First-principles data

According to PBE, AlGaInAs<sub>3</sub> in No. 156 has a volume of 25.6 Å³ per atom.
At the MACE-MPA-0 (machine-learned potential) level, Ti<sub>3</sub>PbBa<sub>2</sub>O<sub>9</sub> in No. 156 shows a volume of 13.3 Å³ per atom.
According to PET-OMAD-S (machine-learned potential), ZnReHf<sub>2</sub> in No. 225 has an energy of formation of -0.29 eV per atom.
At the HSE06 level, In<sub>6</sub>As<sub>5</sub>N in No. 157 shows a calculated widest gap near the Fermi level of 0.247 eV and a calculated gap between filled and empty levels of 0.247 eV.
According to SevenNet-0 (machine-learned potential), Be<sub>6</sub>P<sub>2</sub>BiAs in No. 42 has a shear modulus (Hill average) of 25.04 GPa, a Young's modulus (Hill average) of 68.21 GPa, a highest zone-centre vibration of the computed cell of 581.3 cm⁻¹, a Poisson's ratio (Hill average) of 0.362, a longitudinal speed of sound in a polycrystal of 5.123 km/s and a transverse speed of sound in a polycrystal of 2.382 km/s.
According to PBE, a (001)-oriented film of Cr (~10 Å thick) (remark: doubtful) has a lattice constant a of 2.846 Å, a mean distance to the nearest neighbour of 2.410 Å and a height between the outermost atoms of 8.281 Å.
At the PBE level, the (001) surface plane of Cu<sub>2</sub>Co<sub>3</sub> in No. 71 (d<sub>slab</sub> = 12.6 Å) shows a mean distance to the nearest neighbour of 2.451 Å, a distance between the film's outermost nuclei of 11.29 Å and a shortest distance between two atoms of 2.391 Å.
In the lab, GeI2 (P-3m1) shows a band gap of 2.59 eV (optical measurement). At the LDA level, GeI2 in R-3m shows a calculated band gap of 1.76 eV.
According to PW91, the (10-10) surface plane of Tl<sub>2</sub>As<sub>2</sub>TiS<sub>6</sub> in No. 147 (d<sub>slab</sub> = 5.7 Å) has a calculated band gap of 0.92 eV.
At the optB88-vdW level, Ga<sub>3</sub>AlAs<sub>4</sub> in No. 8 (remark: doubtful: it includes the strain energy of another functional's geometry) shows an energy of formation of -0.37 eV per atom.
When CuAu3 (phase not stated) is measured, the formation enthalpy is -16.1 kJ/mol (298 K). At the PET-OMAD-S (machine-learned potential) level, CuAu<sub>3</sub> in No. 123 shows an energy of formation of -0.03 eV per atom.
At the LDA level, YLaO<sub>3</sub> in No. 156 shows a lattice constant a of 3.757 Å and a lattice constant c of 5.829 Å.
At the PBE level, a sheet of CrSiTe3 in R-3 (3 layers) shows an ionization potential of 5.07 eV.
According to PBEsol+D3(BJ), a 2D form of BiLiBr<sub>4</sub> in No. 12 (number of layers: 2) has a calculated band gap of 2.39 eV.
At the PBEsol level, the (11-20) surface plane of InY<sub>2</sub> in No. 194 (d<sub>slab</sub> = 5.3 Å) shows a surface energy of 1.02 J/m².
At the PBEsol+D3(BJ) level, a (0001)-oriented film of BiLi<sub>3</sub> (around 8 angstroms thick, outermost lithium swapped out for potassium) shows a density of states within about 0.2 eV of the Fermi level of 0.206 states/eV per atom.
According to HSE06, MgPbSSe in R3m has a calculated band gap of 1.36 eV.
At the RPBE level, the (11-20) surface plane of La<sub>2</sub>ZnP<sub>2</sub>Te in No. 187 (d<sub>slab</sub> = 9.2 Å) shows an ionization potential of 4.19 eV.
According to r²SCAN, Al<sub>3</sub>InN<sub>2</sub>AsP in No. 6 has a density of states within about 0.4 eV of the Fermi level of 0.070 states/eV per atom.
According to PBEsol, a sheet of W6PS5Se6 (middle pair) (remark: doubtful: the moment doesn't fit the electron count, so bands are partly filled on this k-mesh) has a net spin moment of the cell of 1.004 μB and a largest spin moment on one atom of 0.064 μB.
At the r2SCAN+rVV10 level, Ge substituting for Si (next to 2 Si, 4 Ti and 3 Zr) in ZrTiSi2 in Pmn21 (1 in 16) shows a density of states within about 0.4 eV of the Fermi level of 0.328 states/eV per atom.
At the PBE level, neutral H<sub>i</sub> in Ti<sub>2</sub>ZrHfO<sub>8</sub> in No. 3 (supercell of 36 atoms) (remark: doubtful) shows a net spin moment of the cell of 0.455 μB and a largest spin moment on one atom of 0.115 μB.
According to PBE, the (010) surface plane of ZnCd<sub>2</sub>SeTe<sub>2</sub> in No. 44 (d<sub>slab</sub> = 8.7 Å) has a calculated band gap of 1.31 eV.
According to PBEsol, the (010) surface plane of NbTi<sub>3</sub>CN<sub>3</sub> in No. 8 (d<sub>slab</sub> = 6.0 Å) has a calculated band gap of 0.00 eV.